Calculated properties

When As1 Ba1 Rb1 (P4/nmm, No. 129) (on the lattice of RbBaSb) is calculated with DFT-HSE06, the calculated smallest valence-to-conduction band gap at the same k-point is 1.055 eV.
When Br1 Lu1 Mo1 O4 (P1̄, No. 2) (+0.8% uniaxial strain along [001]) is calculated with DD-RSH-CAM+SOC, the calculated smallest valence-to-conduction band gap at the same k-point is 4.593 eV.
We ran DD-RSH-CAM on Ag1 S1 Se2 Sr1 Y1 (Cmcm, No. 63) (on the lattice of BaYAgSSe2) and found that its calculated smallest valence-to-conduction band gap at the same k-point is 3.189 eV.
We ran GW (G₀W₀@r2SCAN) on Cs1 Rb1 Te1 (P4/nmm, No. 129) and found that its calculated smallest valence-to-conduction band gap at the same k-point is 3.107 eV.
We ran DFT-HSE06 on MgZn3O4 (P-4m2) (+3% biaxial strain in the (001) plane) and found that its calculated smallest valence-to-conduction band gap at the same k-point is 2.846 eV. In the lab, Mg0.25Zn0.75O (alloy, wurtzite, P63mc) shows a band gap of 3.8 eV (film, 300 K, optical absorption).
We ran DFT (LDA) on Na2PdC2 (P-3m1) and found that its calculated smallest valence-to-conduction band gap at the same k-point is 0.880 eV. In the lab, it shows a smallest direct gap of 2.09 eV (powder, diffuse reflectance).
We ran DFT-HSE06 on Br3 Sr1 (P1̄, No. 2) and found that its calculated smallest valence-to-conduction band gap at the same k-point is 2.701 eV.
When RbLiGeF6 (P312) is calculated with DD-r2SCANH+SOC, the calculated smallest valence-to-conduction band gap at the same k-point is 13.25 eV.
When Al2 In3 P3 Sb2 (R3m, No. 160) is calculated with DFT-HSE06, the calculated smallest valence-to-conduction band gap at the same k-point is 0.190 eV.
We ran DFT-HSE06 on Ag1 F6 Fr2 Ga1 (Fm3̄m, No. 225) (+0.75% biaxial strain in the (111) plane) and found that its calculated smallest valence-to-conduction band gap at the same k-point is 4.844 eV, its strain energy is 0.423 meV per atom and its average in-plane stress (tensile positive) is 0.492 GPa.
We ran DD-r2SCANH on Zn3SbI3 (Pm) and found that its calculated smallest valence-to-conduction band gap at the same k-point is 2.431 eV.
When Be4 Cs1 P3 (P4/mmm, No. 123) is calculated with DFT-HSE06, the calculated smallest valence-to-conduction band gap at the same k-point is 1.536 eV.